rhombohedral In7Te10 (R32, No. 155), Cu-on-Te substitution (site 4 of 5), 1 in 20
functional: hybrid DFT (HSE06)
calculated largest spacing between adjacent energy levels near the Fermi level: 0.692 eV
calculated ε(lowest unoccupied) − ε(highest occupied): 0.000 eV

rhombohedral GaAlS3 (R32, No. 155)
functional: DFT (r2SCAN)
calculated largest spacing between adjacent energy levels near the Fermi level: 1.734 eV
calculated ε(lowest unoccupied) − ε(highest occupied): 1.734 eV

monoclinic ordered Ga0.75Al0.25P0.375As0.625 (Pm, No. 6), neutral Al on the P site (site 1 of 3), 32-atom cell
functional: DFT (r2SCAN)
remark: doubtful: the moment doesn't fit the electron count, so bands are partly filled on this k-mesh
calculated largest spacing between adjacent energy levels near the Fermi level: 0.587 eV
calculated ε(lowest unoccupied) − ε(highest occupied): 0.000 eV

orthorhombic Au4Hf2ZrSn4 (Fmm2, No. 42)
functional: DFT-PBEsol
calculated largest spacing between adjacent energy levels near the Fermi level: 0.395 eV
calculated ε(lowest unoccupied) − ε(highest occupied): 0.395 eV

Cd2HgZnS4 (I-4)
functional: r²SCAN+D4
calculated largest spacing between adjacent energy levels near the Fermi level: 1.261 eV
calculated ε(lowest unoccupied) − ε(highest occupied): 1.261 eV

monoclinic CdSnZnO3 (P21/m, No. 11), neutral Zn on the Cd site, 24-atom cell
functional: r²SCAN+D3(BJ)-ATM
calculated largest spacing between adjacent energy levels near the Fermi level: 0.866 eV
calculated ε(lowest unoccupied) − ε(highest occupied): 0.866 eV

Al2CO (I-42d), S substituting for O, 1 in 8
functional: DD-RSH-CAM
calculated largest spacing between adjacent energy levels near the Fermi level: 2.706 eV
calculated ε(lowest unoccupied) − ε(highest occupied): 2.706 eV

hexagonal LaF3 (P63/m, No. 176), Zr-on-La substitution, 1 in 12
functional: DFT (r2SCAN)
calculated largest spacing between adjacent energy levels near the Fermi level: 6.926 eV
calculated ε(lowest unoccupied) − ε(highest occupied): 0.389 eV
measured: undoped LaF3 (P-3c1): band gap = 10.0 eV (approximate)

rhombohedral K3CuC4N4 (R3c, No. 161)
functional: hybrid DFT (HSE06)
calculated largest spacing between adjacent energy levels near the Fermi level: 5.634 eV
calculated ε(lowest unoccupied) − ε(highest occupied): 5.634 eV

CaTi2O4-type MgCr2O4, F-on-O substitution (next to 3 Cr and 2 Mg), 1 in 24
functional: hybrid DFT (HSE06)
remark: not the ground state; doubtful: the moment doesn't fit the electron count, so bands are partly filled on this k-mesh
calculated largest spacing between adjacent energy levels near the Fermi level: 2.859 eV
calculated ε(lowest unoccupied) − ε(highest occupied): 0.000 eV
total spin moment ms of the cell: 35.98 Bohr magnetons
largest local magnetic moment (spin contribution): 2.954 Bohr magnetons
measured: MgCr2O4 (Fd-3m): optical gap = 1.95 eV (nanostructure, diffuse reflectance)

monoclinic ordered Ge0.2Si0.8C (C2, No. 5), Ga-on-Ge substitution, 1 in 4
functional: hybrid DFT (HSE06)
calculated largest spacing between adjacent energy levels near the Fermi level: 1.238 eV
calculated ε(lowest unoccupied) − ε(highest occupied): 0.000 eV

orthorhombic RbAlS2 (Ama2, No. 40), I-on-S substitution (5-fold site), 1 in 16
functional: hybrid DFT (HSE06)
calculated largest spacing between adjacent energy levels near the Fermi level: 1.460 eV
calculated ε(lowest unoccupied) − ε(highest occupied): 1.460 eV
total spin moment ms of the cell: 1 Bohr magnetons
largest local magnetic moment (spin contribution): 0.135 Bohr magnetons